Relaxed structures from a DFT study of interstitial W in MoSe2 (P63/mmc)

They can include metastable forms and reference structures, such as a clean host or a free molecule. Learned potentials proposed many of the starting structures, and made any amorphous part.

A periodic cell (Mo38Se76W, charge -2, atomic moments summing to 1.7 μB), relaxed in r2SCAN+rVV10:
115
Lattice="-11.5687 -8.5875 0 -13.2214 5.725 0 -6.6107 0 -13.0926" pbc="T T T"
Se -16.532 -7.642 -11.519
Se -21.492 -4.758 -11.452
Se -14.866 -4.753 -11.467
Se -18.186 -4.73 -11.484
Se -26.429 -1.907 -11.463
Se -8.306 0.949 -11.5
Se -19.848 3.784 -11.479
Se -16.5 3.796 -11.478
Se -24.785 -4.778 -11.436
Se -23.127 -1.895 -11.432
Se -19.833 -1.885 -11.437
Se -16.519 -1.889 -11.44
Se -13.216 -1.893 -11.439
Se -9.938 -1.915 -11.439
Se -24.784 0.964 -11.438
Se -21.491 0.951 -11.432
Se -18.172 0.95 -11.437
Se -14.861 0.955 -11.437
Se -11.577 0.959 -11.445
Mo -18.216 -6.667 -9.879
Mo -18.186 4.739 -9.863
Mo -14.884 -6.679 -9.832
Mo -26.444 -3.814 -9.798
Mo -23.137 -3.809 -9.78
Mo -19.832 -3.804 -9.796
Mo -16.525 -3.811 -9.804
Mo -13.22 -3.806 -9.789
Mo -8.266 -0.952 -9.814
Mo -24.787 -0.948 -9.788
Mo -21.483 -0.947 -9.764
Mo -18.175 -0.949 -9.772
Mo -14.868 -0.948 -9.773
Mo -11.569 -0.944 -9.772
Mo -23.137 1.912 -9.769
Mo -19.833 1.905 -9.784
Mo -16.518 1.911 -9.785
Mo -13.218 1.911 -9.77
Mo -9.922 1.914 -9.797
Se -16.606 -7.665 -8.287
Se -18.178 -4.789 -8.159
Se -14.881 -4.777 -8.154
Se -26.456 -1.901 -8.153
Se -8.254 0.964 -8.163
Se -19.826 3.829 -8.153
Se -21.477 -4.766 -8.128
Se -11.577 -4.768 -8.116
Se -23.144 -1.905 -8.11
Se -19.826 -1.912 -8.112
Se -16.522 -1.916 -8.119
Se -13.219 -1.907 -8.111
Se -9.901 -1.893 -8.122
Se -21.479 0.963 -8.107
Se -18.173 0.965 -8.118
Se -14.874 0.961 -8.109
Se -11.557 0.966 -8.113
Se -16.541 3.835 -8.145
Se -13.226 3.829 -8.118
Se -15.383 -7.029 -5.794
Se -18.236 -6.653 -4.852
Se -9.887 -3.83 -4.877
Se -4.938 -1.07 -4.852
Se -18.236 -0.968 -4.852
Se -19.851 1.875 -4.86
Se -9.931 1.869 -4.85
Se -11.58 -6.72 -4.847
Se -23.183 -3.891 -4.806
Se -13.228 -3.858 -4.842
Se -19.876 -3.836 -4.836
Se -16.591 -3.765 -4.815
Se -21.526 -0.997 -4.836
Se -14.919 -1.021 -4.799
Se -11.58 -1.016 -4.834
Se -8.255 -0.972 -4.846
Se -16.527 1.833 -4.831
Se -13.221 1.796 -4.831
Se -14.825 4.628 -4.812
W -13.993 -6.209 -4.17
Mo -4.902 0.95 -3.327
Mo -21.512 -4.823 -3.178
Mo -8.278 -4.791 -3.187
Mo -18.211 -4.739 -3.166
Mo -11.469 -4.748 -3.175
Mo -9.9 -1.951 -3.186
Mo -6.606 -1.952 -3.191
Mo -19.869 -1.921 -3.179
Mo -18.225 0.92 -3.187
Mo -14.882 0.877 -3.159
Mo -11.55 0.88 -3.176
Mo -8.272 0.941 -3.189
Mo -16.486 3.725 -3.164
Mo -23.138 -1.963 -3.141
Mo -16.649 -1.886 -3.127
Mo -13.223 -1.937 -3.136
Mo -13.223 3.641 -3.123
Mo -12.961 -8.046 -2.967
Mo -15.067 -4.392 -2.965
Se -14.77 -6.655 -1.732
Se -4.93 -0.923 -1.592
Se -6.539 1.87 -1.594
Se -11.475 -6.688 -1.452
Se -23.148 -3.894 -1.501
Se -19.893 -3.842 -1.523
Se -9.874 -3.823 -1.491
Se -6.627 -3.829 -1.524
Se -21.497 -0.981 -1.512
Se -14.911 -1.004 -1.492
Se -11.544 -1.002 -1.508
Se -8.243 -0.969 -1.536
Se -18.277 -0.929 -1.487
Se -16.563 1.826 -1.519
Se -13.2 1.753 -1.483
Se -9.904 1.863 -1.517
Se -13.147 -3.784 -1.448
Se -16.767 -3.719 -1.32
Se -14.875 4.459 -1.32

A periodic cell (Mo18Se36W, charge -3, atomic moments summing to 0.9 μB), relaxed in r2SCAN+rVV10 with forces of up to 0.33 eV/Å left:
55
Lattice="9.916 0 0 4.958 8.5875 0 0 0 13.0926" pbc="T T T"
Se 1.655 0.942 1.648
Se 4.953 0.923 1.649
Se 3.28 3.818 1.643
Se 6.597 3.802 1.639
Se 9.931 3.812 1.649
Se 4.925 6.693 1.643
Se 8.266 0.906 1.65
Se 8.288 6.682 1.657
Se 11.554 6.69 1.782
Mo 3.319 1.906 3.313
Mo 6.606 1.875 3.301
Mo 9.901 1.898 3.308
Mo 4.934 4.778 3.298
Mo 8.255 4.753 3.298
Mo 6.605 7.605 3.31
Mo 11.562 4.698 3.365
Mo 13.271 7.646 3.387
Mo 9.851 7.675 3.392
Se 6.599 3.804 4.939
Se 1.655 0.944 4.952
Se 4.954 0.992 5.001
Se 8.267 0.974 4.997
Se 3.329 3.797 4.984
Se 9.881 3.793 4.983
Se 8.23 6.643 4.993
Se 4.986 6.657 5
Se 11.559 6.669 4.991
Se 3.325 1.893 8.018
Se 6.634 1.891 8.026
Se 9.958 1.9 8.006
Se 4.998 4.732 7.996
Se 8.267 4.729 7.988
Se 6.649 7.636 8.001
Se 9.963 7.615 8.047
Se 13.235 7.607 8.039
Se 11.601 4.795 8.051
Mo 5.016 6.623 9.625
Mo 8.284 6.611 9.631
Mo 1.687 0.962 9.69
Mo 4.982 0.968 9.67
Mo 8.307 0.978 9.654
Mo 3.366 3.809 9.659
Mo 6.638 3.803 9.685
Mo 9.91 3.824 9.652
Mo 11.607 6.69 9.704
Se 3.325 1.907 11.341
Se 6.641 1.886 11.342
Se 9.942 1.923 11.331
Se 4.983 4.761 11.348
Se 6.646 7.593 11.297
Se 8.285 4.753 11.352
Se 9.796 7.656 11.422
Se 13.441 7.706 11.421
Se 11.583 4.623 11.476
W 11.64 6.718 12.551

A periodic cell (Mo38Se76W, charge -3, atomic moments summing to 0.9 μB), relaxed in r2SCAN+rVV10:
115
Lattice="-11.5687 -8.5875 0 -13.2214 5.725 0 -6.6107 0 -13.0926" pbc="T T T"
Se -16.545 -7.624 -11.516
Se -24.815 -4.793 -11.508
Se -21.508 -4.781 -11.523
Se -18.182 -4.761 -11.506
Se -14.867 -4.748 -11.458
Se -26.467 -1.895 -11.503
Se -23.172 -1.9 -11.519
Se -19.849 -1.902 -11.523
Se -16.52 -1.895 -11.459
Se -9.982 -1.9 -11.472
Se -18.19 0.949 -11.5
Se -14.894 0.913 -11.46
Se -11.608 0.915 -11.476
Se -8.299 0.947 -11.514
Se -24.85 0.985 -11.459
Se -21.53 0.969 -11.506
Se -19.866 3.819 -11.521
Se -16.547 3.81 -11.518
Se -13.283 -1.93 -11.299
Mo -18.209 -6.683 -9.856
Mo -26.47 -3.816 -9.854
Mo -23.157 -3.816 -9.864
Mo -19.859 -3.812 -9.864
Mo -21.51 -0.957 -9.862
Mo -19.855 1.914 -9.857
Mo -18.207 4.77 -9.863
Mo -14.907 -6.678 -9.83
Mo -16.543 -3.814 -9.81
Mo -24.807 -0.95 -9.832
Mo -18.212 -0.964 -9.833
Mo -8.289 -0.962 -9.839
Mo -23.175 1.914 -9.815
Mo -16.544 1.92 -9.832
Mo -13.243 1.898 -9.818
Mo -9.948 1.909 -9.842
Mo -13.249 -3.896 -9.707
Mo -14.967 -0.922 -9.712
Mo -11.548 -0.924 -9.737
Se -16.565 -7.646 -8.194
Se -21.504 -4.761 -8.201
Se -18.224 -4.779 -8.193
Se -26.465 -1.917 -8.187
Se -23.149 -1.919 -8.197
Se -19.874 -1.913 -8.195
Se -21.495 0.947 -8.193
Se -18.21 0.962 -8.188
Se -8.285 0.955 -8.19
Se -19.846 3.816 -8.195
Se -16.559 3.835 -8.19
Se -13.24 3.834 -8.194
Se -14.945 -4.816 -8.112
Se -11.55 -4.812 -8.113
Se -16.61 -1.927 -8.119
Se -13.249 -1.911 -8.1
Se -9.897 -1.919 -8.13
Se -14.908 1.01 -8.123
Se -11.58 1.001 -8.131
Se -18.177 -6.657 -5.072
Se -14.844 -6.67 -5.059
Se -16.498 1.882 -5.079
Se -14.847 4.778 -5.057
Se -11.554 -6.678 -5.03
Se -23.128 -3.819 -5.046
Se -19.828 -3.819 -5.033
Se -16.519 -3.829 -5.036
Se -13.203 -3.818 -5.032
Se -9.914 -3.827 -5.047
Se -21.48 -0.966 -5.036
Se -18.178 -0.975 -5.04
Se -14.87 -0.962 -5.038
Se -11.563 -0.953 -5.036
Se -8.243 -0.958 -5.019
Se -4.974 -0.971 -5.014
Se -19.821 1.914 -5.023
Se -13.213 1.904 -5.035
Se -9.919 1.914 -5.043
Mo -13.211 -7.631 -3.381
Mo -21.486 -4.763 -3.379
Mo -18.173 -4.777 -3.377
Mo -14.855 -4.772 -3.383
Mo -11.553 -4.772 -3.369
Mo -8.282 -4.778 -3.4
Mo -23.133 -1.925 -3.376
Mo -19.827 -1.917 -3.371
Mo -16.515 -1.928 -3.383
Mo -13.221 -1.908 -3.378
Mo -9.92 -1.938 -3.399
Mo -6.626 -1.928 -3.367
Mo -14.87 0.95 -3.381
Mo -18.118 0.951 -3.415
Mo -11.564 0.954 -3.374
Mo -8.234 0.994 -3.407
Mo -4.956 1.012 -3.427
Mo -16.479 3.759 -3.432
Mo -13.201 3.817 -3.385
Se -14.866 -6.671 -1.731
Se -11.561 -6.684 -1.714
Se -23.133 -3.823 -1.707
Se -19.823 -3.822 -1.713
Se -16.517 -3.83 -1.716
Se -13.207 -3.817 -1.713
Se -9.897 -3.817 -1.697
Se -21.489 -0.96 -1.723
Se -18.156 -0.962 -1.736
Se -14.875 -0.956 -1.718
Se -11.567 -0.964 -1.727
Se -4.787 -0.861 -1.65
Se -16.517 1.91 -1.712
Se -13.218 1.906 -1.719
Se -9.908 1.921 -1.73
Se -6.592 1.899 -1.715
Se -14.86 4.754 -1.741
Se -6.57 -3.995 -1.592
Se -8.387 -0.848 -1.595
W -6.551 -1.891 -0.541

A periodic cell (Mo18Se36W, charge -1, atomic moments summing to 2.8 μB), relaxed in r2SCAN+rVV10 with forces of up to 0.11 eV/Å left:
55
Lattice="9.916 0 0 4.958 8.5875 0 0 0 13.0926" pbc="T T T"
Se 6.843 3.741 1.351
Se 3.259 3.783 1.495
Se 4.998 6.803 1.535
Se 4.996 0.949 1.581
Se 1.701 0.985 1.589
Se 8.313 0.974 1.555
Se 9.974 3.86 1.559
Se 8.345 6.73 1.581
Se 11.701 6.67 1.691
Mo 5.073 4.717 2.842
Mo 3.341 1.956 3.242
Mo 6.663 1.96 3.177
Mo 9.919 1.968 3.227
Mo 8.267 4.798 3.187
Mo 6.648 7.661 3.243
Mo 11.578 4.666 3.305
Mo 9.99 7.64 3.252
Mo 13.338 7.791 3.333
Se 1.704 0.991 4.825
Se 6.489 3.943 4.824
Se 5.032 0.99 4.872
Se 8.242 1.132 4.931
Se 9.838 3.853 4.907
W 4.184 5.282 4.907
Se 8.318 6.697 4.88
Se 11.73 6.628 4.957
Se 2.856 3.402 5.39
Se 5.123 7.384 5.352
Se 4.949 4.79 8.136
Se 3.326 1.887 8.183
Se 6.608 1.919 8.162
Se 9.923 1.911 8.159
Se 8.265 4.774 8.159
Se 11.559 4.782 8.173
Se 6.648 7.646 8.188
Se 9.926 7.635 8.162
Se 13.211 7.651 8.172
Mo 4.974 0.949 9.832
Mo 1.659 0.97 9.833
Mo 8.271 0.973 9.822
Mo 3.316 3.824 9.81
Mo 6.608 3.832 9.819
Mo 9.917 3.817 9.821
Mo 4.965 6.69 9.81
Mo 8.287 6.682 9.83
Mo 11.572 6.691 9.828
Se 3.317 1.915 11.481
Se 6.615 1.918 11.478
Se 9.916 1.915 11.488
Se 4.954 4.784 11.47
Se 8.265 4.771 11.477
Se 11.575 4.771 11.473
Se 6.616 7.636 11.479
Se 9.929 7.633 11.498
Se 13.23 7.64 11.475

A periodic cell (Mo18Se36W, charge +1, atomic moments summing to 0.9 μB), relaxed in r2SCAN+rVV10 with forces of up to 0.12 eV/Å left:
55
Lattice="9.916 0 0 4.958 8.5875 0 0 0 13.0926" pbc="T T T"
Se 1.654 0.964 1.646
Se 4.975 0.962 1.638
Se 3.323 3.818 1.627
Se 6.634 3.813 1.635
Se 9.932 3.801 1.645
Se 4.974 6.688 1.635
Se 8.287 6.685 1.616
Se 11.591 6.676 1.639
Se 8.271 0.949 1.669
Mo 3.311 1.912 3.292
Mo 6.613 1.907 3.312
Mo 9.917 1.898 3.324
Mo 4.973 4.768 3.28
Mo 8.287 4.777 3.281
Mo 11.583 4.757 3.292
Mo 6.637 7.636 3.282
Mo 9.926 7.628 3.28
Mo 13.231 7.618 3.313
Se 4.949 0.945 4.936
Se 3.328 3.821 4.95
Se 6.64 3.849 4.926
Se 5.01 6.674 4.926
Se 8.286 6.683 4.945
Se 11.564 6.661 4.938
Se 8.242 0.93 5
Se 1.672 0.952 4.957
Se 9.929 3.822 4.956
Se 6.132 2.359 7.73
Se 13.393 6.935 7.745
Se 10.073 7.683 8.044
W 7.486 0.471 8.11
Se 3.197 1.883 8.158
Se 11.523 4.615 8.152
Se 5.012 4.765 8.23
Se 8.303 4.757 8.172
Se 6.655 7.613 8.171
Se 9.743 1.764 8.261
Mo 4.992 1.072 9.707
Mo 11.714 6.573 9.705
Mo 3.305 3.776 9.826
Mo 6.652 3.812 9.838
Mo 5.009 6.662 9.839
Mo 8.35 6.689 9.788
Mo 1.645 0.898 9.868
Mo 9.899 3.773 9.867
Mo 8.325 0.962 10.242
Se 10.048 7.666 11.346
Se 3.353 1.87 11.474
Se 4.998 4.755 11.481
Se 8.304 4.81 11.493
Se 11.593 4.762 11.476
Se 6.702 7.586 11.493
Se 6.526 1.953 11.562
Se 13.244 7.483 11.553
Se 10.103 1.97 11.676

A periodic cell (Mo18Se36W, charge -4), relaxed in r2SCAN+rVV10 with forces of up to 0.12 eV/Å left:
55
Lattice="9.916 0 0 4.958 8.5875 0 0 0 13.0926" pbc="T T T"
Se 1.649 0.945 1.516
Se 8.263 0.921 1.523
Se 4.973 0.964 1.518
Se 9.915 3.825 1.548
Se 4.951 6.666 1.527
Se 3.324 3.802 1.553
Se 6.628 3.815 1.576
Se 8.281 6.66 1.563
Se 11.567 6.672 1.581
Mo 3.328 1.885 3.203
Mo 6.615 1.879 3.206
Mo 9.878 1.914 3.173
Mo 11.576 4.734 3.226
Mo 4.957 4.777 3.211
Mo 8.291 4.757 3.238
Mo 6.602 7.591 3.175
Mo 13.238 7.622 3.218
Mo 9.908 7.689 3.221
Se 1.59 0.918 4.748
Se 8.276 0.938 4.884
Se 4.979 0.974 4.891
Se 3.33 3.801 4.878
Se 6.616 3.806 4.881
Se 9.929 3.792 4.889
Se 4.968 6.676 4.885
Se 8.27 6.687 4.883
Se 11.562 6.676 4.872
Se 2.797 1.526 7.241
Se 6.624 1.87 8.169
Se 4.979 4.716 8.193
Se 8.289 4.74 8.239
Se 9.83 1.84 8.284
Se 11.541 4.766 8.282
Se 6.544 7.507 8.28
Se 9.951 7.529 8.283
Se 13.164 7.54 8.318
W 4.193 2.374 8.868
Mo 1.898 1.034 9.667
Mo 6.672 3.785 9.897
Mo 9.924 3.805 9.919
Mo 8.298 6.631 9.917
Mo 8.173 0.882 9.955
Mo 4.894 6.562 9.963
Mo 11.486 6.577 10.038
Mo 5.253 0.617 10.123
Mo 3.186 4.157 10.133
Se 10.043 1.782 11.435
Se 3.466 1.941 11.415
Se 6.611 7.725 11.445
Se 8.253 4.72 11.579
Se 13.224 7.583 11.628
Se 6.723 1.913 11.698
Se 5.069 4.772 11.685
Se 11.393 4.731 11.779
Se 9.849 7.439 11.776

A periodic cell (Mo38Se76W, charge -4), relaxed in r2SCAN+rVV10 with forces of up to 0.15 eV/Å left:
115
Lattice="-11.5687 -8.5875 0 -13.2214 5.725 0 -6.6107 0 -13.0926" pbc="T T T"
Se -16.53 -7.635 -11.516
Se -21.486 -4.752 -11.454
Se -18.179 -4.725 -11.482
Se -14.861 -4.739 -11.471
Se -26.425 -1.899 -11.464
Se -8.302 0.958 -11.493
Se -19.841 3.794 -11.477
Se -16.494 3.807 -11.472
Se -24.781 -4.778 -11.436
Se -23.117 -1.89 -11.432
Se -19.826 -1.881 -11.438
Se -16.514 -1.883 -11.445
Se -13.211 -1.88 -11.441
Se -9.934 -1.902 -11.438
Se -24.776 0.974 -11.438
Se -21.488 0.959 -11.428
Se -18.166 0.955 -11.434
Se -14.855 0.962 -11.436
Se -11.571 0.965 -11.447
Mo -18.21 -6.661 -9.87
Mo -18.181 4.749 -9.855
Mo -14.882 -6.667 -9.831
Mo -26.438 -3.803 -9.795
Mo -23.13 -3.806 -9.781
Mo -19.827 -3.799 -9.792
Mo -16.518 -3.796 -9.802
Mo -13.215 -3.793 -9.79
Mo -24.782 -0.942 -9.79
Mo -21.476 -0.945 -9.763
Mo -18.168 -0.946 -9.77
Mo -14.866 -0.941 -9.771
Mo -11.564 -0.936 -9.767
Mo -8.264 -0.944 -9.808
Mo -23.134 1.928 -9.766
Mo -19.828 1.914 -9.782
Mo -16.512 1.921 -9.782
Mo -13.214 1.915 -9.764
Mo -9.922 1.925 -9.791
Se -16.596 -7.655 -8.275
Se -18.17 -4.78 -8.151
Se -14.875 -4.767 -8.152
Se -26.45 -1.889 -8.154
Se -8.25 0.972 -8.156
Se -21.473 -4.758 -8.123
Se -11.575 -4.762 -8.114
Se -23.139 -1.9 -8.112
Se -19.818 -1.906 -8.107
Se -16.517 -1.909 -8.112
Se -13.217 -1.899 -8.105
Se -9.897 -1.885 -8.112
Se -21.477 0.968 -8.105
Se -18.167 0.971 -8.116
Se -14.869 0.968 -8.104
Se -11.553 0.97 -8.104
Se -19.821 3.835 -8.146
Se -16.532 3.843 -8.137
Se -13.223 3.836 -8.114
Se -15.314 -7.003 -5.824
Se -9.895 -3.837 -4.871
Se -19.864 1.865 -4.867
Se -9.946 1.868 -4.86
Se -18.234 -6.681 -4.844
Se -11.579 -6.727 -4.848
Se -23.185 -3.894 -4.795
Se -19.872 -3.85 -4.826
Se -16.592 -3.756 -4.82
Se -13.226 -3.841 -4.829
Se -21.533 -1 -4.828
Se -18.244 -0.966 -4.848
Se -14.929 -1.011 -4.784
Se -11.586 -1.01 -4.832
Se -8.274 -0.98 -4.837
Se -4.972 -1.045 -4.839
Se -13.239 1.8 -4.82
Se -16.543 1.858 -4.816
Se -14.823 4.635 -4.813
W -13.987 -6.193 -4.123
Mo -4.739 1.048 -3.406
Mo -21.518 -4.842 -3.171
Mo -11.476 -4.756 -3.174
Mo -8.277 -4.795 -3.177
Mo -18.189 -4.728 -3.164
Mo -9.918 -1.956 -3.178
Mo -6.658 -1.99 -3.186
Mo -19.877 -1.923 -3.174
Mo -18.242 0.92 -3.181
Mo -11.559 0.891 -3.168
Mo -8.331 0.92 -3.187
Mo -16.472 3.755 -3.157
Mo -23.146 -1.961 -3.138
Mo -16.662 -1.891 -3.118
Mo -13.224 -1.931 -3.133
Mo -14.899 0.883 -3.148
Mo -13.24 3.648 -3.111
Mo -12.984 -8.056 -2.946
Mo -15.093 -4.385 -2.948
Se -14.746 -6.627 -1.655
Se -4.951 -0.854 -1.641
Se -6.494 1.834 -1.645
Se -23.151 -3.896 -1.5
Se -19.889 -3.858 -1.526
Se -13.155 -3.778 -1.45
Se -9.884 -3.834 -1.48
Se -6.635 -3.839 -1.503
Se -21.506 -0.988 -1.507
Se -14.925 -0.999 -1.486
Se -11.557 -0.996 -1.501
Se -8.264 -0.976 -1.529
Se -18.287 -0.928 -1.481
Se -13.215 1.756 -1.476
Se -16.585 1.851 -1.518
Se -9.919 1.865 -1.496
Se -11.48 -6.698 -1.447
Se -16.783 -3.709 -1.297
Se -14.881 4.456 -1.293

A periodic cell (Mo18Se36W, charge -1, atomic moments summing to 2.7 μB), relaxed in r2SCAN+rVV10 with forces of up to 0.16 eV/Å left:
55
Lattice="9.916 0 0 4.958 8.5875 0 0 0 13.0926" pbc="T T T"
Se 1.662 0.949 1.516
Se 8.252 0.935 1.538
Se 4.948 6.658 1.542
Se 4.968 0.951 1.554
Se 3.317 3.811 1.558
Se 6.627 3.816 1.577
Se 9.92 3.832 1.552
Se 8.285 6.663 1.556
Se 11.584 6.675 1.572
Mo 3.307 1.896 3.2
Mo 6.618 1.897 3.214
Mo 9.889 1.912 3.164
Mo 4.962 4.762 3.219
Mo 8.279 4.767 3.23
Mo 11.575 4.759 3.22
Mo 6.608 7.592 3.168
Mo 9.921 7.628 3.219
Mo 13.232 7.626 3.22
Se 1.59 0.912 4.734
Se 4.969 0.951 4.864
Se 8.277 0.954 4.871
Se 3.315 3.808 4.87
Se 6.625 3.812 4.883
Se 9.93 3.799 4.876
Se 4.972 6.672 4.874
Se 8.265 6.684 4.877
Se 11.582 6.676 4.882
Se 2.691 1.499 7.292
Se 6.61 1.877 8.183
Se 9.815 1.88 8.248
Se 4.98 4.708 8.189
Se 8.286 4.731 8.242
Se 6.584 7.479 8.248
Se 11.559 4.764 8.295
Se 9.955 7.54 8.29
Se 13.161 7.543 8.34
W 4.162 2.351 8.793
Mo 1.731 0.944 9.73
Mo 6.656 3.788 9.909
Mo 9.92 3.783 9.919
Mo 8.284 6.624 9.918
Mo 8.232 0.919 9.956
Mo 4.965 6.597 9.957
Mo 11.478 6.571 10.032
Mo 5.306 0.647 10.132
Mo 3.264 4.192 10.139
Se 3.435 1.925 11.327
Se 10.014 1.819 11.494
Se 6.634 7.683 11.501
Se 8.263 4.718 11.58
Se 13.229 7.583 11.601
Se 6.744 1.917 11.707
Se 5.088 4.805 11.704
Se 11.416 4.722 11.758
Se 9.85 7.444 11.758

A periodic cell (Mo38Se76W, charge -1, atomic moments summing to 2.7 μB), relaxed in r2SCAN+rVV10:
115
Lattice="-11.5687 -8.5875 0 -13.2214 5.725 0 -6.6107 0 -13.0926" pbc="T T T"
Se -16.534 -7.643 -11.516
Se -14.867 -4.752 -11.458
Se -18.189 -4.727 -11.479
Se -26.427 -1.909 -11.456
Se -8.315 0.947 -11.493
Se -19.854 3.778 -11.473
Se -16.499 3.789 -11.472
Se -24.784 -4.783 -11.424
Se -21.495 -4.758 -11.44
Se -23.13 -1.897 -11.417
Se -19.835 -1.885 -11.422
Se -16.521 -1.888 -11.429
Se -13.22 -1.896 -11.425
Se -9.943 -1.919 -11.428
Se -21.496 0.947 -11.419
Se -18.173 0.946 -11.425
Se -14.862 0.95 -11.423
Se -24.786 0.963 -11.426
Se -11.58 0.955 -11.433
Mo -18.222 -6.668 -9.879
Mo -18.189 4.734 -9.862
Mo -14.886 -6.683 -9.83
Mo -26.446 -3.818 -9.792
Mo -23.141 -3.813 -9.769
Mo -19.835 -3.807 -9.787
Mo -16.53 -3.812 -9.798
Mo -13.223 -3.811 -9.777
Mo -18.177 -0.951 -9.761
Mo -14.872 -0.952 -9.759
Mo -8.269 -0.955 -9.809
Mo -24.793 -0.95 -9.777
Mo -21.486 -0.949 -9.752
Mo -11.572 -0.947 -9.762
Mo -23.141 1.909 -9.758
Mo -19.837 1.902 -9.776
Mo -16.52 1.908 -9.776
Mo -13.22 1.907 -9.759
Mo -9.927 1.911 -9.788
Se -16.614 -7.668 -8.297
Se -18.18 -4.793 -8.157
Se -8.253 0.963 -8.162
Se -19.826 3.829 -8.151
Se -21.478 -4.769 -8.12
Se -14.889 -4.783 -8.149
Se -11.58 -4.771 -8.105
Se -26.463 -1.907 -8.148
Se -23.149 -1.907 -8.102
Se -19.827 -1.915 -8.103
Se -16.525 -1.921 -8.109
Se -13.22 -1.911 -8.101
Se -9.9 -1.894 -8.114
Se -21.481 0.963 -8.097
Se -18.175 0.965 -8.109
Se -14.876 0.959 -8.099
Se -11.557 0.963 -8.103
Se -16.544 3.834 -8.143
Se -13.23 3.827 -8.11
Se -15.41 -7.055 -5.773
Se -18.241 -6.656 -4.866
Se -11.591 -6.72 -4.861
Se -13.23 -3.863 -4.86
Se -9.904 -3.841 -4.879
Se -4.942 -1.079 -4.863
Se -18.239 -0.961 -4.856
Se -8.268 -0.981 -4.863
Se -19.862 1.878 -4.864
Se -9.929 1.861 -4.851
Se -23.177 -3.893 -4.809
Se -19.875 -3.836 -4.844
Se -16.597 -3.747 -4.81
Se -21.528 -0.999 -4.839
Se -14.915 -1.016 -4.797
Se -11.582 -1.017 -4.841
Se -16.529 1.833 -4.837
Se -13.214 1.795 -4.836
Se -14.813 4.61 -4.808
W -13.993 -6.204 -4.216
Mo -4.919 0.941 -3.329
Mo -21.503 -4.822 -3.184
Mo -18.218 -4.757 -3.176
Mo -11.486 -4.754 -3.178
Mo -8.282 -4.794 -3.192
Mo -9.906 -1.952 -3.194
Mo -19.868 -1.921 -3.185
Mo -6.617 -1.941 -3.201
Mo -18.226 0.925 -3.192
Mo -14.878 0.884 -3.163
Mo -11.551 0.877 -3.18
Mo -8.263 0.925 -3.199
Mo -16.505 3.723 -3.172
Mo -23.138 -1.961 -3.143
Mo -16.65 -1.877 -3.127
Mo -13.216 -1.941 -3.139
Mo -13.212 3.637 -3.124
Mo -12.939 -8.039 -2.973
Mo -15.042 -4.371 -2.969
Se -14.77 -6.655 -1.76
Se -4.937 -0.928 -1.594
Se -6.544 1.865 -1.595
Se -23.139 -3.897 -1.508
Se -19.887 -3.847 -1.528
Se -9.882 -3.826 -1.499
Se -6.635 -3.822 -1.534
Se -21.497 -0.98 -1.519
Se -14.91 -0.997 -1.501
Se -11.543 -1.004 -1.513
Se -8.252 -0.976 -1.54
Se -18.279 -0.922 -1.49
Se -16.567 1.83 -1.523
Se -13.195 1.754 -1.483
Se -9.896 1.857 -1.526
Se -11.476 -6.695 -1.442
Se -13.152 -3.779 -1.432
Se -16.768 -3.719 -1.339
Se -14.873 4.457 -1.337

A periodic cell (Mo18Se36W, charge +3, net moment 3 μB), relaxed in HSE06:
55
Lattice="9.916 0 0 4.958 8.5875 0 0 0 13.0926" pbc="T T T"
Se 1.647 0.917 1.714
Se 4.958 0.918 1.666
Se 8.269 0.918 1.707
Se 3.303 3.787 1.663
Se 6.618 3.789 1.652
Se 9.918 3.79 1.68
Se 8.27 6.644 1.681
Se 11.565 6.645 1.683
Se 4.958 6.66 1.701
Mo 3.321 1.884 3.293
Mo 6.59 1.887 3.291
Mo 9.91 1.894 3.339
Mo 4.958 4.715 3.288
Mo 8.256 4.731 3.311
Mo 11.569 4.732 3.314
Mo 6.625 7.583 3.339
Mo 9.912 7.601 3.315
Mo 13.201 7.586 3.339
Se 4.962 0.937 4.943
Se 3.321 3.781 4.942
Se 6.599 3.778 4.942
Se 1.672 0.932 4.951
Se 8.244 0.933 4.953
Se 9.916 3.796 4.961
Se 4.958 6.624 4.952
Se 8.274 6.638 4.962
Se 11.559 6.64 4.963
Se 3.314 1.911 8.116
Se 6.599 1.913 8.117
Se 9.915 1.927 8.126
Se 4.957 4.755 8.118
Se 8.275 4.773 8.137
Se 11.552 4.77 8.137
Se 6.629 7.618 8.126
Se 9.912 7.614 8.136
Se 13.202 7.619 8.128
Mo 1.673 0.965 9.74
Mo 8.249 0.968 9.74
Mo 4.963 6.657 9.74
Mo 4.961 0.95 9.764
Mo 3.305 3.819 9.765
Mo 6.618 3.82 9.768
Mo 9.915 3.836 9.79
Mo 8.283 6.664 9.788
Mo 11.553 6.667 9.785
Se 3.308 1.906 11.395
Se 6.604 1.907 11.398
Se 9.915 1.891 11.378
Se 4.956 4.761 11.399
Se 8.255 4.762 11.427
Se 11.571 4.764 11.416
Se 6.605 7.633 11.372
Se 9.915 7.633 11.413
Se 13.226 7.634 11.365
W 4.957 8.569 13.086
